Calculated properties

We ran PBEsol on monoclinic Ta1 W7 in C2/m, no. 12 and found that its computed electronic band gap is 0.00 eV.
When orthorhombic Cu1 Li1 O1 in Cmme, no. 67 is calculated with HSEsol, the computed electronic band gap is 2.34 eV.
When tetragonal Al1 In1 N4 Sc2 in P4̄m2, no. 115 (uniaxially strained by -0.75% along [100]) is calculated with PBE, the computed electronic band gap is 1.67 eV.
When orthorhombic As1 I1 Pb2 in Amm2, no. 38 (1 GPa) is calculated with rev-vdW-DF2, the computed electronic band gap is 0.16 eV.
We ran r2SCAN on tetragonal Ca1 N2 Rb1 Sc1 in P4̄m2, no. 115 and found that its computed electronic band gap is 1.45 eV.
When monoclinic Cs2 N1 O6 P1 in Pm, no. 6 (biaxial ε_∥ = -2%, (100) plane) is calculated with PBE0@PBE, the computed electronic band gap is 5.91 eV.
We ran HSE06@PBE on monoclinic F2 O1 Sn2 in C2/m, no. 12 (biaxial ε_∥ = -0.5%, (001) plane) (remark: doubtful: the k-points may have missed a band edge, or a crossing of bands) and found that its computed electronic band gap is 3.20 eV.
We ran PBEsol+D3(BJ) on trigonal Ca1 H2 O2 in P3̄m1, no. 164 (biaxial ε_∥ = +4.5%, (0001) plane) and found that its computed electronic band gap is 3.74 eV.
We ran PBEsol on rhombohedral Al3 O6 Sc1 in R3, no. 146 (in the GaAl₃O₆ lattice) and found that its computed electronic band gap is 5.33 eV.
We ran GW (G₀W₀@PBE) on trigonal Bi2 Ca1 Mg2 in P3̄m1, no. 164 ([0001] axis strained by +3%, remaining dimensions unchanged) and found that its computed electronic band gap is 1.01 eV.
We ran PBEsol on orthorhombic Ni1 Pt1 Si2 in Pmc2₁, no. 26 (uniaxially strained by -1.2% along [010]) and found that its computed electronic band gap is 0.00 eV.
When orthorhombic zirconium(IV) silicate (ZrSiO₄) in Cmmm, no. 65 is calculated with PBE0, the computed electronic band gap is 3.79 eV. When ZrSiO4 (phase not stated) is measured, the band gap is 6.5 eV (approximate).
When orthorhombic Ge1 O4 Si1 in Pmn2₁, no. 31 (strained +4.5% in shear between [001] and [100]) is calculated with HSE06@PBE, the computed electronic band gap is 4.85 eV.
When orthorhombic Hf1 O8 Ti1 Zr2 in C222, no. 21 (uniaxially strained by +1.6% along [001]) is calculated with PBEsol0, the computed electronic band gap is 5.25 eV.
When YSc2InN4 in P2/m (+0.75% biaxial strain in the (001) plane) is calculated with PBE, the computed electronic band gap is 0.78 eV.
We ran optB88-vdW on GaB5N3P3 in P3m1 (at 4.5 GPa) and found that its computed electronic band gap is 0.00 eV.
We ran HSE06 on tetragonal gallium monophosphide (GaP) in I4̄m2, no. 119 and found that its computed electronic band gap is 0.00 eV. In experiments on GaP (phase not stated), the band gap is 2.25 eV (300 K, thermal band gap).
We ran HSE06@PBE on hexagonal Mo1 Te4 W1 in P6̄m2, no. 187 and found that its computed electronic band gap is 1.15 eV.
We ran LDA on CrMoN2 in P3m1 and found that its computed electronic band gap is 0.00 eV.
When monoclinic As2 Fe1 Pd1 Se2 in P2₁, no. 4 is calculated with PBE0, the computed electronic band gap is 1.65 eV.
We ran PBEsol on orthorhombic Mo2 Si8 Ta1 W1 in Pmmm, no. 47 (biaxial ε_∥ = +1.5%, (100) plane) and found that its computed electronic band gap is 0.00 eV.
When monoclinic Ga1 In3 N4 in Cm, no. 8 (biaxial ε_∥ = +2.4%, (100) plane) is calculated with rev-vdW-DF2, the computed electronic band gap is 0.00 eV.
We ran LDA on Ag3PO4 in C2/c (-1% biaxial strain in the (010) plane) and found that its computed electronic band gap is 0.39 eV.
When monoclinic Pt1 Se4 Zr1 in P2/m, no. 10 (6 GPa) is calculated with PBE0, the computed electronic band gap is 0.00 eV.
We ran GW (G₀W₀@PBE) on cubic strontium titanium trioxide in Pm3̄m, no. 221 ([001] axis strained by +1.5%, remaining dimensions unchanged) and found that its computed electronic band gap is 3.11 eV. When unstrained SrTiO3 (Pm-3m) is measured, the band gap is 3.2 eV (bulk).
When cubic indium trifluoride (InF₃) in Pm3̄m, no. 221 is calculated with GW (G₀W₀@PBEsol), the computed electronic band gap is 7.09 eV. Experimentally, InF3 (R-3c) has a band gap of 8.2 eV.
We ran PBE on Sr2BiTaO6 in Amm2 (+3% shear strain between [001] and [100]) and found that its computed electronic band gap is 1.25 eV.
When Li2O in Fm-3m (+2.4% biaxial strain in the (001) plane) is calculated with r2SCAN+D3(BJ), the computed electronic band gap is 5.55 eV. Experiment gives unstrained Li2O (Fm-3m) a band gap of 8.0 eV.
We ran PBE+D3 on monoclinic indium pyrosilicate (In₂Si₂O₇) in C2/m, no. 12 (uniaxially strained by -2.4% along [100]) and found that its computed electronic band gap is 2.67 eV.
When tetragonal Mg1 O2 Zn1 in P4̄m2, no. 115 is calculated with PBE+D3(BJ)-ATM, the computed electronic band gap is 1.97 eV. Experiment gives Mg1 O2 Zn1 (alloy, P63mc) a band gap of 4.5 eV (film).
When Ba2CaWO6 in I4/m (-3% biaxial strain in the (110) plane) is calculated with r2SCAN, the computed electronic band gap is 3.29 eV. In experiments on unstrained Ba2CaWO6 (I4/m), the optical gap is 3.6 eV (at room temperature, from the onset of optical absorption).
When Ta2O5 in Cmmm is calculated with GLLB-SC, the computed electronic band gap is 4.46 eV. In experiments on Ta2O5 (phase not stated), the band gap is 3.9 eV.